Compound	Space group	Case	Method	Volume [Å³/atom]	experimental value
orthorhombic Ta6NiPt3	Amm2	+1.5% biaxial strain in the (100) plane	optB88-vdW	17.0	-
monoclinic RbKAuP	P21/m	-	DFT-r2SCAN	29.7	-
HfTi2Fe3Al6	Imm2	-	DFT-r2SCAN	13.8	-
hexagonal Zr3Sn	P63/mmc	-	SevenNet-l3i5 (machine-learned potential)	22.4	Zr3Sn (Pm-3n): volume = 22.31 Å³/atom (diffraction)
monoclinic Nb3V2Cr	P2/m	-	PET-OMat-S (machine-learned potential)	15.6	-
MgAgZn	P-6m2	-	DFT-PBEsol	17.0	-
tetragonal BaAgGa3	I4mm	-	DFT-PBEsol	22.2	-
triclinic Cs2Ag2HfSe3S	P1	-	DFT-r2SCAN	31.6	-